Calculated properties

ordered Ge0.5Si0.5O2 (P2), -1.5% uniaxial strain along [001]
functional: PBEsol
static dielectric constant κ: 6

Zn2NaGe2 (I4/mmm), -2% uniaxial strain along [001]
functional: PBEsol
mean atomic volume: 18 Å³ per atom

VTaK2O6 (P4/mmm)
functional: PET-MAD-S 1.6 (machine-learned potential)
minimum optical phonon frequency ω_min at the Γ point (imaginary modes negative): -532.9 cm-1

TaHfB2 (P4/mmm)
functional: WC
heat of formation: -0.6 eV/atom

SnLi2Mg (Fm-3m)
functional: LDA
minimum optical phonon frequency ω_min at the Γ point (imaginary modes negative): 147.3 cm-1

ordered Sn0.5Ge0.5O (P4/nmm), +1.6% biaxial strain in the (001) plane
functional: rev-vdW-DF2
strain perpendicular to the (001) plane: -0.926 %

ordered SnS1.4Se0.6 (P3m1), P3m1 order with 30% unlike pairs
functional: PBEsol0
theoretical E_g (direct): 2.490 eV

NbLuS6, two-dimensional (2D) nanosheet, +3% uniaxial strain in its plane, at right angles to a shortest lattice vector, other dimensions held
functional: PBE
E_vac − E_F: 5.8 eV

Ti2CO2 (I-4m2), +2.4% biaxial strain in the (110) plane
functional: PBE+D3(BJ)
mean atomic volume: 13 Å³ per atom

PdCo2VSi2 (P21/m), on the lattice of VCo2NiSi2
functional: PBEsol
average nearest-neighbour interatomic distance: 2.279 Å
avg. NN distance at the Pd site (5 neighbors): 2.448 Å

SnZrSr2O6 (P4/mmm)
functional: PBE0@PBE
theoretical E_g (direct): 5.122 eV

AgBiAsI (R3m)
functional: MACE-MPA-0+D3(BJ) (machine-learned potential)
minimum optical phonon frequency ω_min at the Γ point (imaginary modes negative): 43.04 cm-1

rutile GeO2
functional: HSE06@PBE
theoretical E_g (direct): 2.956 eV
measured: band gap 4.68 eV (rutile, 10 K, optical absorption)

emplectite BiCuS2, -1.5% uniaxial strain along [100]
functional: PBE
electron band mass: 0.46 m₀

4H diamond (C)
functional: r2SCAN
minimum optical phonon frequency ω_min at the Γ point (imaginary modes negative): 399.6 cm-1

Cd2AsF (R-3m), at 10 GPa
functional: LDA
mean atomic volume: 15 Å³ per atom